{"compound": "perovskite CuSeO3", "space_group": "Pnma", "method": "r2SCAN+U", "largest atomic moment [μB]": 0.70, "magnetisation [T]": 0.20, "lead of parallel spins over the best other order [meV per magnetic atom]": 3, "experimental value": "saturation moment per atom 0.14 μB (powder, magnetometry); CuSeO3 (monoclinic, P21/c): ordered moment 0.46 μB (for Cu, 1.5 K, neutron diffraction)"}
{"compound": "Co2Si", "space_group": "Pnma", "system": "(001) surface", "method": "r²SCAN", "work function [eV]": 4.61}
{"compound": "NiHfW3O12", "space_group": "R-3", "method": "HSE06", "volume [Å³ per atom]": 18.7}
{"compound": "IrPdSn2", "space_group": "P-3m1", "method": "r2SCAN+rVV10", "shear modulus [GPa]": 46, "Young's modulus [GPa]": 126}
{"compound": "AuLi60Nb11O60", "space_group": "P2/m", "method": "r²SCAN", "formation energy [eV per atom]": -2.38}
{"compound": "CoHO3P", "space_group": "R-3", "method": "r2SCAN+U+rVV10", "formation energy [eV per atom]": -1.63}
{"compound": "Bi2Mn4Si", "space_group": "I4/mcm", "method": "r²SCAN", "largest atomic moment [μB]": 3.70, "magnetisation [T]": 0.00, "size of the spin polarisation at Fermi level [%]": 0.00, "lead of parallel spins over the best other order [meV per magnetic atom]": -28}
{"compound": "CsScTe2", "space_group": "I4/mcm", "method": "r2SCAN+rVV10", "mean surface energy of the equilibrium shape [J/m²]": 0.28, "share of the equilibrium shape on its main form of face [%]": 38, "flatness of the equilibrium shape": 1, "elongation of the equilibrium shape": 1.59, "sphericity of the equilibrium shape": 0.90, "formation energy of a 5 nm particle [eV per atom]": -1.276}
{"compound": "FK3Te", "space_group": "Pm-3m", "system": "(110) surface", "method": "r2SCAN+rVV10", "remark": "about 0.7 eV more on a face of like energy", "semilocal ionisation energy [eV]": 2.56, "semilocal electron affinity [eV]": -0.61}
{"compound": "Mg5Se4Te", "space_group": "I4/mmm", "method": "r²SCAN", "shear modulus [GPa]": 43, "Young's modulus [GPa]": 104}
{"compound": "AsP", "space_group": "Pnnm", "method": "r2SCAN+rVV10", "bulk modulus [GPa]": 33}
{"compound": "BaRu2Al5", "space_group": "C2/m", "method": "r2SCANh", "net magnetic moment [μB per atom]": 0.00}